Calculations on MnP-type nickel monosilicide with PBE+D3 yield an a-axis lattice constant of 5.104 Å, a b of 3.349 Å and a c of 5.522 Å. As measured, it has a = 5.182, b = 3.334, c = 5.619 Å (powder X-ray diffraction, on the paper's own axes).

Calculations on In₄(P₂S₆)₃ (P2₁/c) with DFT-PBE yield an a-axis lattice constant of 7.759 Å, a b of 10.692 Å, a c of 18.559 Å and a ∠(a, c) of 105.53 degrees.

Calculations on cesium antimony iodide (P3̄m1) with r²SCAN+D3 yield a V/N of 45.8 Å³ per atom. In the lab, it shows a volume of 45.73 Å³/atom (diffraction).

With PBE+D3, we obtain for AlI3 (P21/c) an a-axis lattice constant of 9.547 Å, a b of 6.011 Å, a c of 11.838 Å and a ∠(a, c) of 107.90 degrees.

Calculations on half-Heusler MnPtSn (F-43m) with AM05 yield a local spin moment on Mn of 3.58 Bohr magnetons. When MnPtSn (F-43m) is measured, the ordered moment is 3.52 μB (cubic half-Heusler, for Mn, 2 K, powder neutron diffraction).

With B3LYP, we obtain for sulvanite (Cu₃VS₄) (remark: without LO-TO splitting) a top zone-centre optical mode of 445 cm-1.

Calculations on orthorhombic calcium zirconate (Pnma) with rVV10 yield a V/N of 13.2 Å³ per atom. Measurements on it find a volume of 12.87 Å³/atom (diffraction).

Calculations on cubic CsSnCl3 (Pm-3m) with rev-vdW-DF2 yield a V/N of 34.2 Å³ per atom. Experimentally, CsSnCl3 (Pm-3m) has a volume of 33.35 Å³/atom (diffraction).

Calculations on L12 TaRh3 (Pm-3m) (on the r2SCAN structure) with RPA yield an atomization energy per atom of 6.87 eV per atom.

Calculations on CrS (C2/c) with DFT (LDA) yield a formation enthalpy of -0.58 eV per atom. Experimentally, CrS (C2/c) has a formation enthalpy of -155.6 kJ/mol (monoclinic, 298 K).

With r²SCANh, we obtain for Sr2Co2O5 (Ima2) a C33 of 201 GPa, a C44 of 54.2 GPa and a C66 of 61.9 GPa.

With G0W0 from r²SCAN, we obtain for Bi₂I₄O₁₃ (P2₁2₁2₁) (at the r2SCAN geometry) a computed smallest direct gap of 5.01 eV.